Q: What does PBE+D3(BJ) give for WMoS4 [P-3m1] (-3% biaxial strain in the (0001) plane)?
A: The lattice constant a is 3.056 Å, the lattice constant c is 24.45 Å, the density is 6.851 g/cm³, the mean distance to the nearest neighbour is 2.385 Å, the shortest distance from S to its first shell of neighbours is 2.380 Å and the longest distance from S to its first shell of neighbours is 2.390 Å.

Task: estimate the DFT (PBE) result for Mn7Ni8Sn [R-3m].
Answer: largest spin moment on one atom 3.550 μB

Task: estimate the DFT (PBEsol) result for rhombohedral BaTiNi₂Sb₂ [R3m] (uniaxial [0001] strain of -1%).
Answer: volume 21.9 Å³/atom

Task: estimate the DFT (PBEsol) result for monoclinic ordered Sc₀.₇₅In₀.₂₅N [C2/m] (-1.5% biaxial strain parallel to (001)).
Answer: hole mass (harmonic mean over directions) 0.406 m_e, energy relative to the unstrained cell 7.812 meV/atom and mean in-plane stress, positive in tension -7.145 GPa

Task: estimate the DFT (PBEsol) result for hexagonal TaSiC₂ [P6₃mc].
Answer: density of states within about 0.4 eV of the Fermi level 0.344 states/eV per atom

Task: estimate the DFT (PBE) result for hexagonal WTiSe₂Te₂ [P-6m2] (remark: doubtful: it includes the strain energy of another functional's geometry).
Answer: formation energy -0.50 eV/atom

Q: What does WC give for monoclinic CaZrO₃ [Cm]?
A: The calculated band gap is 3.02 eV.

Q: What does DFT (PBEsol) give for InAlP2 [P-4m2] (+0.5% uniaxial strain along [001])?
A: The lowest optical phonon at the zone centre (negative if imaginary) is 96.74 cm⁻¹ and the mean electronic relative permittivity is 9.550.

Q: What does DFT (PBEsol) give for tetragonal PbSiGe₂ [P-4m2] (-0.5% biaxial strain parallel to (001))?
A: The density of states within about 0.2 eV of the Fermi level is 0.094 states/eV per atom, the energy relative to the unstrained cell is 0.408 meV/atom and the mean in-plane stress, positive in tension is -0.468 GPa.

Task: estimate the PBEsol+D3(BJ)+SOC result for zincblende ZnSe.
Answer: shear modulus (Hill average) 29.03 GPa, Young's modulus (Hill average) 76.52 GPa, elastic constant C11 93.56 GPa, elastic constant C12 58.42 GPa and elastic constant C44 40.64 GPa
As measured, it has a shear modulus of 28.5 GPa (polycrystal), a Young's modulus of 67.2 GPa (cubic), a C11 of 82.6 GPa (298 K), a C12 of 48.8 GPa (298 K) and a C44 of 40.7 GPa (cubic, single crystal, 298 K).

Q: What does MACE-MPA-0 (machine-learned potential) give for orthorhombic CaTaNb₂O₆ [Amm2]?
A: The volume is 12.7 Å³/atom.

Q: What does DFT (PBE) give for vacancy-ordered double perovskite Rb₂SeBr₆ [Fm-3m]?
A: The calculated band gap is 1.75 eV.

Q: What does DFT (PBEsol) give for trigonal ordered K₀.₅Na₀.₅Br [P-3m1]?
A: The hole mass (harmonic mean over directions) is 1.084 m_e.

Q: What does DFT (PBEsol) give for tetragonal WMn₃Zn₄ [P4/mmm]?
A: The magnetic moment is 1.16 μB/atom.

Q: What does r2SCAN meta-GGA give for ThRu2Ge2 [I4/mmm] (+1.6% uniaxial strain along [110], other dimensions held)?
A: The mean distance to the nearest neighbour is 2.622 Å, the shortest distance from Ge to its first shell of neighbours is 2.455 Å and the longest distance from Ge to its first shell of neighbours is 2.628 Å.

Task: estimate the TPSS result for InGaBi2 [P-4m2] (remark: doubtful: it includes the strain energy of another functional's geometry).
Answer: formation energy 0.02 eV/atom

Task: estimate the mBJ result for Al5PAs4 [R3m].
Answer: calculated band gap 2.12 eV

Task: estimate the DFT (PBE) result for hexagonal LaGa₂ [P6/mmm] (using the LaCu₂ cell parameters).
Answer: density of states within about 0.2 eV of the Fermi level 0.603 states/eV per atom and mean Fermi velocity 4.532 10⁵ m/s

Task: estimate the r²SCAN+rVV10 result for cubic SrCd₃O₄ [Pm-3m].
Answer: volume 13.9 Å³/atom

Q: What does SevenNet-0+D3(BJ) (machine-learned potential) give for monoclinic InTe [C2/m] (remark: doubtful: it relaxed to a cell whose proportions differ from the given one's by over 8%)?
A: The volume is 29.3 Å³/atom.
Measurements on InTe (Fm-3m) find a volume of 29.22 Å³/atom (diffraction).

Task: estimate the r2SCAN meta-GGA result for Cd5S3Se2 [Cm] (-3% biaxial strain in the (001) plane).
Answer: calculated band gap 1.14 eV

Task: estimate the GW (G0W0@PBE) result for orthorhombic ordered Sn₀.₅Si₀.₅O₂ [Cmmm].
Answer: calculated smallest direct gap 4.193 eV

Task: estimate the DFT (PBE) result for monoclinic Nb₅O₁₂ [C2] (+1.6% biaxial strain parallel to (100)).
Answer: longest distance from Nb to its first shell of neighbours 2.248 Å and strain normal to the (100) plane -1.376 %

Q: What does DFT (PBE) give for Sr2MgReO6 [Fm-3m] (+2.4% shear strain between [001] and [110])?
A: The magnetic moment is 0.10 μB/atom.

Task: estimate the DFT (PBE) result for orthorhombic YScInN₃ [Cmcm].
Answer: density 6.095 g/cm³, mean distance to the nearest neighbour 2.267 Å, lattice constant a 4.754 Å, lattice constant b 14.08 Å and lattice constant c 4.732 Å

Q: What does PET-OMat-S (machine-learned potential) give for orthorhombic ordered Co₂Hf₀.₅Zr₀.₅Si₂ [Cmmm]?
A: The formation energy is -0.78 eV/atom.

Task: estimate the DFT (PBEsol) result for tetragonal Nd₂BiO₂ [I4/mmm].
Answer: density of states within about 0.2 eV of the Fermi level 2.226 states/eV per atom, spin polarisation near the Fermi level 93.48 % and largest spin moment on one atom 2.896 μB

Task: estimate the DFT (PBEsol) result for rhombohedral PbSnTe₂ [R-3m].
Answer: volume 32.3 Å³/atom

Q: What does DFT (PBE) give for rosiaite-type PbSb₂O₆?
A: The calculated smallest direct gap is 2.385 eV.

Q: What does DFT (PBEsol) give for PdPtGe2 [P4mm] (started as P4mm)?
A: The lattice constant a is 3.498 Å, the lattice constant c is 5.090 Å, the density is 11.91 g/cm³, the mean distance to the nearest neighbour is 2.527 Å and the shortest distance from Pt to another atom is 2.526 Å.

Task: estimate the r²SCAN+rVV10 result for monoclinic Hf₂TiVO₈ [Cm].
Answer: largest spin moment on one atom 0.995 μB

Q: What does DFT-LDA give for hexagonal CuCd₄As₃ [P-6m2] (under 1.5 GPa pressure)?
A: The density of states within about 0.2 eV of the Fermi level is 0.337 states/eV per atom.